Computed values

B4 Cr2 Ge1 V1 (Pmmm, No. 47); DFT (r2SCAN); theoretical bandgap 0.00 eV
Ag1 Lu1 S2 (I4<sub>1</sub>md, No. 109); hybrid DFT (HSE06); theoretical bandgap 1.89 eV
Li2HfWO6 (R3); hybrid DFT (HSE06); theoretical bandgap 4.66 eV
rhombohedral barium titanate; r²SCANh; theoretical bandgap 3.74 eV [experiment: BaTiO3 (P4mm): band gap 3.4 eV (bulk)]
silver sulfide (I4<sub>1</sub>/amd, No. 141); hybrid DFT (HSE06); theoretical bandgap 0.00 eV [experiment: Ag2S (P21/c): band gap 1.0 eV (300 K)]
Br6 Cs2 Sc1 Tl1 (Fm-3m, No. 225); hybrid DFT (HSE06); theoretical bandgap 3.93 eV
lead fluoroiodide (P4/nmm, No. 129); hybrid DFT (HSE06); theoretical bandgap 2.63 eV
Be2 Cu3 I7 (C2, No. 5), no spin; HSE06+D3; theoretical bandgap 3.67 eV
La2 O9 Ti3 (Cmmm, No. 65); DFT (r2SCAN); theoretical bandgap 2.43 eV
Ag1 F4 Li1 (C2/m, No. 12); hybrid DFT (HSE06); theoretical bandgap 2.91 eV
RhZr3Te2 (P4mm); rev-vdW-DF2; theoretical bandgap 0.00 eV
indium antimonate (P-42<sub>1</sub>m, No. 113); r²SCANh; theoretical bandgap 2.50 eV
Cu3Au-type Mn<sub>3</sub>Rh; DFT (PBE); theoretical bandgap 0.00 eV
YbIr4B (P6/mmm); DFT (r2SCAN); theoretical bandgap 0.00 eV
sodium tetrachloromercurate (Imma, No. 74); DFT (r2SCAN); theoretical bandgap 2.75 eV
Br6 Cr2 Cs3 I3 (R3m, No. 160); DFT (PBE); theoretical bandgap 1.46 eV
tetragonal barium carbide (I4/mmm, No. 139); DFT (r2SCAN); theoretical bandgap 1.94 eV
K1 O1 Tl1 (C2/m, No. 12); rev-vdW-DF2; theoretical bandgap 1.16 eV
lanthanum trihydride (P6<sub>3</sub>cm, No. 185); GW (G0W0@r²SCAN); theoretical bandgap 1.75 eV [experiment: LaH3 (Fm-3m): optical gap 1.87 eV]
lithium metaborate (I-42d, No. 122), start: r²SCAN; GW (G0W0@r²SCAN); theoretical bandgap 10.84 eV [experiment: LiBO2 (P21/c): optical gap 7.56 eV (vacuum-UV transmission cutoff)]
C2 F2 O6 Pb3 (C2, No. 5); hybrid DFT (HSE06); theoretical bandgap 5.00 eV
Be3 Cu3 Mn2 (I4/mmm, No. 139); DFT (r2SCAN); theoretical bandgap 0.00 eV
Li4 Mo1 O5 (P-1, No. 2); DFT (r2SCAN); theoretical bandgap 3.14 eV
NaLuTiO4 (P4/nmm); hybrid DFT (HSE06); theoretical bandgap 3.96 eV